First-principles data

DFT (r2SCAN) predicts that LaBi$_{3}$O$_{8}$ (space group Cm) (+1.5% biaxial strain in the (100) plane) has a lattice parameter along the a axis of 15.27 Å, a lattice parameter b of 4.205 Å, a c lattice constant of 5.694 Å, a density of 8.119 g/cm3, a mean nearest-neighbor separation of 2.139 Å and a minimum first-shell distance around La of 2.467 Å.
DFT-PBEsol gives SrZrZn$_{4}$Sb$_{4}$ (space group P2/m) (-1.5% biaxial strain in the (001) plane) a lattice parameter along the a axis of 6.864 Å, a lattice parameter b of 4.419 Å, a c lattice constant of 7.918 Å, a density of 6.412 g/cm3, a mean nearest-neighbor separation of 2.729 Å and a minimum first-shell distance around Sb of 2.608 Å.
DFT-PBE predicts that hexagonal BaZrSe$_{3}$ (space group P6$_{3}$/mmc) (at 3 GPa) has a lattice parameter along the a axis of 7.066 Å, a c lattice constant of 6.270 Å, a density of 5.702 g/cm3, a mean nearest-neighbor separation of 2.847 Å, a minimum first-shell distance around Ba of 3.535 Å and a longest Ba bond length in the first coordination shell of 3.672 Å.
PBE+U gives EuCa$_{2}$InN$_{3}$ (space group Cmcm) a lattice parameter along the a axis of 9.295 Å, a lattice parameter b of 10.41 Å and a c lattice constant of 5.205 Å.
DFT (r2SCAN) predicts that MoHf3N4 (space group R-3m) (at 1.5 GPa) has a lattice parameter along the a axis of 3.185 Å, a c lattice constant of 30.54 Å, a density of 12.77 g/cm3, a mean nearest-neighbor separation of 2.223 Å and an average distance from the Mo site to its 6 nearest neighbors of 2.227 Å.
DFT-PBEsol gives HfTiGe2 (space group Amm2) a lattice parameter along the a axis of 7.462 Å, a lattice parameter b of 3.799 Å, a c lattice constant of 4.773 Å, a density of 9.122 g/cm3 and a mean nearest-neighbor separation of 2.635 Å.
DFT-PBE gives HfTaTi2Si4 (space group Pmm2) (at 9 GPa) a lattice parameter along the a axis of 3.608 Å, a lattice parameter b of 7.489 Å, a c lattice constant of 4.390 Å, a density of 7.945 g/cm3, a mean nearest-neighbor separation of 2.573 Å and a minimum first-shell distance around Ti of 2.538 Å.
DFT-PBEsol predicts that Y$_{2}$Sc$_{2}$InN$_{5}$ (space group I4mm) (+1% biaxial strain in the (001) plane) has a lattice parameter along the a axis of 3.343 Å, a c lattice constant of 23.22 Å, a density of 5.793 g/cm3, a mean nearest-neighbor separation of 2.264 Å, a minimum first-shell distance around N of 2.207 Å and a longest N bond length in the first coordination shell of 2.497 Å.
DFT-PBE predicts that Pb$_{2}$CGe (space group P6$_{3}$mc) (+3.6% uniaxial strain along [1-100]) has a lattice parameter along the a axis of 4.206 Å, a c lattice constant of 14.08 Å, a density of 7.889 g/cm3, a mean nearest-neighbor separation of 2.462 Å, a minimum first-shell distance around C of 2.342 Å and a longest C bond length in the first coordination shell of 2.516 Å.
DFT-PBE predicts that ordered Ba$_{0.5}$Ca$_{0.5}$ZrO$_{3}$ (space group P4/mmm) (at 8 GPa) has a lattice parameter along the a axis of 4.111 Å, a c lattice constant of 8.215 Å, a density of 5.453 g/cm3, a mean nearest-neighbor separation of 2.209 Å, a minimum first-shell distance around O of 2.009 Å and a longest O bond length in the first coordination shell of 2.099 Å.
DFT-PBEsol predicts that CoNiGeSi (space group Pm) (-1% uniaxial strain along [001]) (remark: doubtful) has a lattice parameter along the a axis of 5.224 Å and a lattice parameter b of 3.246 Å.
DFT-PBE gives Na$_{2}$ZrWS$_{4}$ (space group P$\bar{6}$m2) a lattice parameter along the a axis of 3.522 Å, a c lattice constant of 14.14 Å, a density of 4.911 g/cm3, a mean nearest-neighbor separation of 2.595 Å, a minimum first-shell distance around Zr of 2.606 Å and a longest Zr bond length in the first coordination shell of 2.606 Å.
DFT-PBEsol predicts that ordered Ga$_{0.75}$Al$_{0.25}$P$_{0.25}$As$_{0.75}$ (space group Pm) has a lattice parameter along the a axis of 5.608 Å, a lattice parameter b of 3.967 Å, a c lattice constant of 7.937 Å, a density of 4.626 g/cm3, a mean nearest-neighbor separation of 2.408 Å and a conventional unit cell angle β of 90.03 deg.
DFT-PBEsol gives Mo$_{2}$CrN$_{3}$ (space group Cmc2$_{1}$) (+2.4% biaxial strain in the (001) plane) a lattice parameter along the a axis of 2.851 Å, a lattice parameter b of 14.87 Å, a c lattice constant of 5.374 Å, a density of 8.336 g/cm3, a mean nearest-neighbor separation of 2.099 Å and a minimum first-shell distance around Mo of 2.126 Å.
DFT-PBE predicts that NaMgAs (space group P4/nmm) has a lattice parameter along the a axis of 4.419 Å, a c lattice constant of 7.175 Å, a density of 2.896 g/cm3, a mean nearest-neighbor separation of 2.799 Å, a minimum first-shell distance around Na of 2.990 Å and a longest Na bond length in the first coordination shell of 3.669 Å. Experiment gives it a = 4.417, c = 7.13 Å (diffraction).
PBE+D3(BJ) predicts that ordered W$_{0.5}$Mo$_{0.5}$SeTe (space group P$\bar{6}$m2) has a lattice parameter along the a axis of 3.382 Å, a c lattice constant of 13.19 Å, a density of 8.808 g/cm3 and a mean nearest-neighbor separation of 2.626 Å.
DFT-PBE gives TaNb$_{2}$CN$_{2}$ (space group C2/m) (at 12 GPa) a lattice parameter along the a axis of 16.20 Å, a lattice parameter b of 3.100 Å, a c lattice constant of 5.357 Å, a density of 10.64 g/cm3, a mean nearest-neighbor separation of 2.183 Å and a minimum first-shell distance around C of 2.168 Å.
DFT-PBEsol gives HfMoO$_{5}$ (space group I4mm) (at 5 GPa) a lattice parameter along the a axis of 5.233 Å, a c lattice constant of 9.380 Å, a density of 4.583 g/cm3, a mean nearest-neighbor separation of 1.835 Å, a minimum first-shell distance around Hf of 1.944 Å and a longest Hf bond length in the first coordination shell of 1.990 Å.
rev-vdW-DF2 gives SnPbSeTe (space group R3m) (-1.2% uniaxial strain along [0001]) a lattice parameter along the a axis of 4.452 Å, a c lattice constant of 21.45 Å, a density of 7.205 g/cm3, a mean nearest-neighbor separation of 3.082 Å, a minimum first-shell distance around Sn of 3.030 Å and a longest Sn bond length in the first coordination shell of 3.173 Å.
DFT-PBEsol predicts that MnCoAs4 (space group P2/m) has a lattice parameter along the a axis of 5.269 Å, a lattice parameter b of 2.867 Å, a c lattice constant of 5.956 Å, a density of 7.632 g/cm3, a mean nearest-neighbor separation of 2.356 Å and a conventional unit cell angle β of 90.07 deg.
DFT-PBE predicts that LaScAl$_{2}$O$_{6}$ (space group P4/mmm) (at 10 GPa) has a lattice parameter along the a axis of 3.684 Å, a c lattice constant of 7.351 Å, a density of 5.556 g/cm3, a mean nearest-neighbor separation of 1.975 Å, a minimum first-shell distance around O of 1.780 Å and a longest O bond length in the first coordination shell of 1.895 Å.
PBE+D3(BJ) predicts that WMoS2Se2 (space group P-6m2) (-1% uniaxial strain along [1-100]) has a lattice parameter along the a axis of 3.190 Å, a c lattice constant of 12.42 Å, a density of 7.569 g/cm3, a mean nearest-neighbor separation of 2.461 Å, a minimum first-shell distance around Mo of 2.406 Å and a longest Mo bond length in the first coordination shell of 2.414 Å.
DFT-PBE gives Ba$_{3}$Ti$_{2}$SnO$_{9}$ (space group P4/mmm) (at 12 GPa) a lattice parameter along the a axis of 3.993 Å, a c lattice constant of 11.94 Å, a density of 6.718 g/cm3, a mean nearest-neighbor separation of 2.138 Å, a minimum first-shell distance around Ti of 1.939 Å and a longest Ti bond length in the first coordination shell of 1.996 Å.
DFT-PBE gives ordered W$_{0.75}$Mo$_{0.25}$O$_{3}$ (space group Pmm2) a lattice parameter along the a axis of 5.348 Å, a lattice parameter b of 10.70 Å, a c lattice constant of 4.020 Å, a density of 6.059 g/cm3 and a mean nearest-neighbor separation of 1.831 Å.